Within HSE06, Mg₂BeS₂Te (space group Cmc2₁) is found to have a calculated energy band gap of 4.0 eV.

In experiments on unstrained K2TeBr6 (P21/c), the optical gap is 2.17 eV (optical). cubic K₂TeBr₆ ([001] axis strained uniaxially by -2%) was studied in PBEsol, where its calculated energy band gap equals 1.7 eV.

Within r2SCANh, Zr₂TiPtS₈ (space group P2/m) is found to have a calculated minimum direct band gap of 1.497 eV.

PtRh₅Al₆ (space group Cmmm) was studied in PBEsol, where its V/N equals 13 Å³/atom.

In the lab, MnCo2Sn (Fm-3m) shows a saturation moment per atom of 1.27 μB (saturation magnetisation). full-Heusler MnCo₂Sn was studied in r2SCAN, where its net magnetization equals 1.3 Bohr magnetons per atom.

rocksalt LuBi ([001] axis strained uniaxially by -1%) was studied in rev-vdW-DF2 (remark: doubtful: the pseudopotential, basis or grid may have caused an error; without LO-TO splitting), where its maximum zone-center phonon frequency (no LO-TO splitting) equals 129 cm^-1.

Within PBEsol, TiCoC₂ (space group P4/nmm) is found to have a 589 nm reflectivity of 55.89 %, a refractive index at a wavelength of 589 nm of 3.974, a 589 nm extinction coefficient of 3.361, a refractive index at a wavelength of 193 nm of 1.843 and a 193 nm extinction coefficient of 2.221.

Ni₉ZnSb₂ (space group P4/mmm) was studied in r2SCAN, where its C13 equals 149.2 GPa, its C33 equals 254.9 GPa, its C44 equals 106.7 GPa, its maximum local spin moment equals 0.531 μB, its νH equals 0.302 and its longitudinal sound speed in the polycrystalline material equals 5.601 km s⁻¹.

Y₃C₂ (space group R3̄m) was studied in mBEEF, where its density of states N(E) averaged over approximately EF ± 0.2 eV equals 0.257 states/eV per atom.

TaWCo₆ (space group Pmm2) was studied in rev-vdW-DF2, where its calculated energy band gap equals 0.0 eV.

MnFe5CoGe (space group P2/m) (+1% biaxial strain in the (100) plane) was studied in SevenNet-0 (machine-learned potential), where its energy relative to the unstrained structure equals 2.344 meV per atom and its mean biaxial stress (tension positive) equals 3.169 GPa.

Within r2SCAN, TiV₂Ta₃Ge₃ (space group Amm2) (under +4.5% shear between [001] and [100]) is found to have a density of states N(E) averaged over approximately EF ± 0.2 eV of 0.498 states/eV per atom, a spin polarisation near the Fermi level of 45.39 % and a maximum local spin moment of 1.328 μB.